First-principles data

| crystal | symmetry | case | functional | volume [Å³/atom] | experimental value |
|---|---|---|---|---|---|
| Ba4CaTe5 | I4/mmm | - | PET-OMat-S (machine-learned potential) | 42.5 | - |
| Sr3Ca5As4 | C2 | - | N12-SX | 29.4 | - |
| Zr4O | Pm-3m | - | DFT (PBEsol) | 18.2 | - |
| NaLi2BiBr6 | R3 | - | hybrid DFT (HSE06) | 28.6 | - |
| ZrFe4Au | F-43m | (001) in-plane biaxial strain of -1.5% | hybrid DFT (HSE06) | 14.5 | - |
| LaW2Si2C | P4/mmm | - | HISS+SOC | 16.1 | - |
| In3Al2GaSb6 | P31m | +0.75% biaxial strain in the (0001) plane | hybrid DFT (HSE06) | 32.4 | - |
| rhodium | I4/mmm | - | SCAN | 13.9 | Rh (Fm-3m): volume 13.75 Å³/atom (diffraction) |